Simulation summary

## Ce₃SnO₈ (space group No. 12)
PBEsol results
minimum optical phonon frequency ω_min at the Γ point (imaginary modes negative): 84.27 cm-1

## 2H-SiGe
PBEsol results
energy relative to the Cm phase: 16.94 meV/atom

## Ta₂WSi₃ (space group No. 63)
PBEsol results
mass density: 10.94 g cm⁻³
average nearest-neighbour interatomic distance: 2.494 Å
unit-cell parameter a: 4.994 Å
length of lattice vector b: 15.57 Å
c-axis length: 4.918 Å
average Si-site bond length (6 nearest neighbors): 2.559 Å

## zirconium oxide sulfide (space group No. 115)
PBEsol results
conduction-band effective mass: 1.13 mₑ

## ZrSi₂O₆ (space group No. 21)
SevenNet-l3i5 (machine-learned potential) results
atomic volume: 17.6 Å^3/atom

## Ta2Nb3VN6 (space group P3m1), +1% uniaxial strain along [1-100]
PBEsol results
unit-cell parameter a: 2.923 Å
c-axis length: 16.92 Å
mass density: 10.36 g cm⁻³
average nearest-neighbour interatomic distance: 2.182 Å
shortest center-to-vertex distance in the N coordination polyhedron: 2.114 Å
maximum first-shell N–neighbour separation r_max: 2.222 Å

## ilmenite CdSnO3 (space group R-3), +1.6% uniaxial strain along [0001]
PET-OMAD-S+D3(BJ) (machine-learned potential) results
atomic volume: 12.9 Å^3/atom

## Cr₃SnO₈ (space group No. 12)
PBEsol results
E_form: -1.88 eV atom⁻¹

## BiRuO₃ (space group No. 161), biaxially strained by +1% in the (0001) plane
MACE-MPA-0 (machine-learned potential) results
atomic volume: 12.8 Å^3/atom

## LaInO3 (space group P3m1)
PBEsol results
remark: doubtful
reciprocal of the direction-averaged inverse hole effective mass: 3.106 mₑ

## cubic barium metastannate (space group No. 221)
PBEsol results
atomic volume: 14.0 Å^3/atom
experiment: volume 13.87 Å³/atom (diffraction)

## Mg6SSe5 (space group P3m1)
HSEsol results
calculated Eg: 3.62 eV

## titanium aluminium carbide 312 (space group No. 194)
r2SCAN results
E_form: -0.92 eV atom⁻¹

## LaSO (space group No. 64), uniaxially strained by +1.5% along [100]
r2SCAN results
atomic volume: 19.7 Å^3/atom
experiment: unstrained LaSO (Cmce): volume 19.43 Å³/atom (diffraction)

## Sr₂SnTiO₆ (space group No. 87)
PBEsol results
static k value: 30.8

## TiZr₂TaSe₈ (space group No. 12), biaxially strained by +0.75% in the (100) plane
GFN1-xTB (tight binding) results
remark: doubtful: it relaxed to a cell whose proportions differ from the given one's by over 8%
atomic volume: 21.5 Å^3/atom

## InAlTe₃ (space group No. 194)
PBEsol results
atomic volume: 31.8 Å^3/atom

## Pb₂SSe (space group No. 166), biaxially strained by +0.75% in the (0001) plane
PBE results
total energy per atom referenced to zero strain: 0.709 meV/atom
⟨σ∥⟩ (tension positive): 0.550 GPa

## InGaO₃ II, (112̄0) biaxial strain, ε∥ = -4.5%, ε⊥ = 0
GLLB-SC results
conduction-band effective mass: 0.30 mₑ

## CrVSe4 (space group Imma)
HSE06 results
calculated Eg: 0.00 eV

## CaIrS₂O (space group No. 63)
PBE results
atomic volume: 16.6 Å^3/atom

## tantalum(IV) carbide (space group No. 194)
PBE results
atomic volume: 11.8 Å^3/atom
experiment: TaC (Fm-3m): volume 11.04 Å³/atom (diffraction)

## In8GeSiO16 (space group P-1), at 4 GPa
PBE results
remark: doubtful
reciprocal of the direction-averaged inverse hole effective mass: 4.777 mₑ

## VWCN (space group No. 31)
LDA results
mass density: 11.74 g cm⁻³
average nearest-neighbour interatomic distance: 2.107 Å
unit-cell parameter a: 2.807 Å
length of lattice vector b: 5.441 Å
c-axis length: 4.832 Å
average V-site bond length (6 nearest neighbors): 2.111 Å

## Ba₄MoCr₃O₁₂ (space group No. 139)
PBE+U results
atomic volume: 13.1 Å^3/atom

## Cu₃CSe (space group No. 47), uniaxially strained by +0.5% along [100]
PBE results
maximum first-shell Cu–neighbour separation r_max: 2.003 Å
average transverse strain: -0.132 %

## In₂PAs (space group No. 122), (100) biaxial strain, ε∥ = +2.4%, ε⊥ = 0
PBEsol results
total energy per atom referenced to zero strain: 11.87 meV/atom
⟨σ∥⟩ (tension positive): 2.847 GPa

## ScNbAs₂ (space group No. 187)
PBEsol results
remark: doubtful
elastic tensor component C44: 115.5 GPa
polycrystalline Poisson's ratio ν (Hill average): 0.291
polycrystalline longitudinal sound velocity: 5.640 km s⁻¹
transverse wave speed cT in a polycrystalline solid: 3.064 km s⁻¹
θD^el: 384.5 K

## MoSTe (space group R3m)
r2SCAN results
atomic volume: 22.2 Å^3/atom

## FeScO₃ (space group No. 155)
AM05 results
net magnetic moment μ: 0.00 μB/atom

## Fe₃Pt₄Ni₅ (space group No. 47), uniaxially strained by +2.4% along [001]
PW91 results
net magnetic moment μ: 1.14 μB/atom

## K₂OsF₅Br (space group No. 107)
SevenNet-l3i5 (machine-learned potential) results
E_form: -2.07 eV atom⁻¹